At the r2SCAN+D3(BJ) level, Sc6MgZnO2 [Fm-3m] (+0.8% biaxial strain in the (110) plane) shows a volume of 17.1 Å³ per atom.

According to optB88-vdW, LaFeCuAl<sub>5</sub> [Imm2] has a volume of 17.8 Å³ per atom.

According to HSE06+D3(BJ), C<sub>3</sub>H<sub>6</sub>N<sub>8</sub> [P-1] (at 3 GPa) has a volume of 7.6 Å³ per atom. As measured, C3H6N8 (P-1) at ambient pressure has a volume of 8.57 Å³/atom (150 K, diffraction).

According to r2SCAN, MgNi<sub>2</sub>O<sub>3</sub> [Immm] (remark: not the ground state) has a volume of 9.2 Å³ per atom.

At the LDA level, Cs<sub>2</sub>Ag<sub>3</sub>I<sub>2</sub>Br<sub>3</sub> [C2/m] shows a volume of 31.0 Å³ per atom.

According to LDA, Cr<sub>3</sub>Ge [P6<sub>3</sub>/mmc] has a volume of 11.5 Å³ per atom.

At the r2SCAN level, SrTa<sub>2</sub>O<sub>6</sub> [P4/mmm] shows a volume of 13.8 Å³ per atom. In experiments on SrTa2O6 (Pnma), the volume is 13.12 Å³/atom (diffraction).

According to PET-OMat-S (machine-learned potential), Nb<sub>3</sub>Co<sub>2</sub>Mo<sub>2</sub> [R-3m] has a volume of 15.5 Å³ per atom.

According to rev-vdW-DF2, SnS<sub>2</sub>O<sub>8</sub> [C2/m] (at 1 GPa) has a volume of 12.7 Å³ per atom.

At the vdW-DF level, ZnSiO<sub>3</sub> [Cmcm] shows a volume of 8.9 Å³ per atom. Experimentally, ZnSiO3 (C2/c) has a volume of 11.05 Å³/atom (diffraction).

At the PBEsol level, CdHgSeTe [P3m1] shows a volume of 31.5 Å³ per atom.

At the HSE06 level, ordered Sn<sub>0.125</sub>Ge<sub>0.125</sub>Si<sub>0.75</sub> [I-4] (+2.4% biaxial strain in the (100) plane) shows a volume of 22.6 Å³ per atom.

At the MACE-MPA-0 (machine-learned potential) level, Co<sub>4</sub>NiPt<sub>4</sub>Cu [Cm] (at 4.5 GPa) shows a volume of 13.0 Å³ per atom.

According to PET-OMat-S (machine-learned potential), ZrW<sub>2</sub>VSi<sub>4</sub> [C2/m] has a volume of 15.5 Å³ per atom.

According to PET-OMat-S (machine-learned potential), TaCo<sub>2</sub>In [P4/mmm] has a volume of 15.0 Å³ per atom.

According to MACE-MPA-0 (machine-learned potential), Pd<sub>2</sub>AuAgSn<sub>4</sub> [P-3m1] has a volume of 22.3 Å³ per atom.

At the PET-OMat-S (machine-learned potential) level, CsMg3ZnNAs2 [Pmm2] shows a volume of 22.9 Å³ per atom.

According to r2SCAN, HfRuGe [Ima2] has a volume of 16.1 Å³ per atom.

According to r2SCAN+rVV10, Mn<sub>2</sub>IrRh<sub>2</sub>PtAl<sub>2</sub> [P-4m2] (P-4m2 order with 67% unlike pairs) has a volume of 13.7 Å³ per atom.

According to PBEsol, Fe4CoNi15 [P4/mmm] (-1% uniaxial strain along [110]) has a volume of 10.5 Å³ per atom.

According to PET-OMat-S (machine-learned potential), RuAg2O2F4 [C2/m] (remark: doubtful: it relaxed to a cell whose proportions differ from the given one's by over 8%) has a volume of 18.6 Å³ per atom.

According to PBEsol, ordered Zr<sub>0.5</sub>Ti<sub>0.5</sub>O<sub>2</sub> [I4<sub>1</sub>md] has a volume of 11.5 Å³ per atom.

At the r2SCAN level, CsVCl6 [F-43m] shows a volume of 32.7 Å³ per atom.

According to LDA, pyrite-type PbO<sub>2</sub> has a volume of 13.0 Å³ per atom. As measured, PbO2 (P42/mnm) has a volume of 13.88 Å³/atom (diffraction).